Simulation summary

crystal	space group	case	functional	remark	calculated Eg [eV]	lab value
zinc-blende SiGe	F-43m	under +5.4% shear between [110] and [001]	PBE0	-	1.45	Si0.5Ge0.5 (alloy, amorphous): optical gap 1.45 eV (film, hydrogenated a-Si,Ge:H, about 50 at.% Ge, glow discharge, Tauc plot)
Bi1 Hf2 K1 O6	P4/mmm	-	HSE06@PBE	-	3.66	-
Bi1 Sb3 Se2 Te4	Cm	(001)-plane biaxial strain: -0.8%	HSE06@PBE	doubtful: the step to a band edge, which was taken from another method's bands, may not hold here	0.00	-
In2GaAlO6	P-6m2	-	PBE+D3	-	1.65	-
Ge1 O3 Pb1	Cm	under uniaxial strain of -2% in the [100] direction	DFT-PBE	-	0.45	Ge1 O3 Pb1 (phase not stated): optical gap 3.94 eV (powder, nanostructure, flower-like microstructures of nanorods 100-300 nm wide, optical absorption edge)
HfTiO4	Pc	-2.4% biaxial strain in the (001) plane	DFT-HSE06	-	4.74	HfTiO4 (orthorhombic, Pbcn): optical gap 3.42 eV (film, annealed, indirect allowed transition, XPS Hf:Ti 0.38:0.62, optical absorption)
Bi1 Li2 Nb1 O6	R-3	under uniaxial strain of +1.5% in the [0001] direction	PBE0@PBE	-	3.60	-
N4 Nb1 O4 Ta3	Cm	-	mBJ	-	2.88	-
α-Cs3Sb2Cl9	P321	at 8 GPa	revPBE+D3(BJ)	-	1.67	Cs3Sb2Cl9 (P321) at ambient pressure: optical gap 2.86 eV (single crystal, 295 K, UV-vis absorption edge)
A-type La2O3	-	-	GW (G0W0 from PBE)	-	5.37	band gap 6.0 eV (approximate)
Cd1 P1 Te3	C2/m	-	DFT-HSE06	-	1.01	-
petedunnite (CaZnSi2O6)	C2/c	+2.25% shear strain between [100] and [010]	DFT-PBEsol	-	4.14	-